- K2LiVS4 (potassium lithium vanadium sulfide) in Fddd, no. 70: DFT (PBEsol) theoretical Eg 1.5 eV
- TaMoPt4Si6 (tantalum molybdenum platinum silicide) in Pm, no. 6: DFT (r2SCAN) theoretical Eg 0.0 eV
- AgAlO2 (silver aluminum oxide) in P63/mmc, no. 194: GW (G₀W₀@PBE) theoretical Eg 2.6 eV; vs lab value: AgAlO2 (Pna21): optical gap = 2.8 eV (give or take 0.1, at an unstated temperature, by diffuse reflectance, on a powder)
- tetragonal SrSnO3: GLLB-SC theoretical Eg 3.5 eV; vs lab value: SrSnO3 (Pnma): band gap = 4.1 eV
- intermetallic IrNi3Sn4 in R3m, no. 160: RPBE theoretical Eg 0.0 eV
- Al3P2As in P3m1, -3.6% biaxial strain in the (0001) plane, other dimensions held: HSE06@PBE theoretical Eg 1.7 eV
- ordered FeSe0.5Te0.5, 2D sheet: revPBE theoretical Eg 0.0 eV
- BiNbS2Se2, sheet, +3% biaxial strain in its plane: HSE06@PBE theoretical Eg 1.3 eV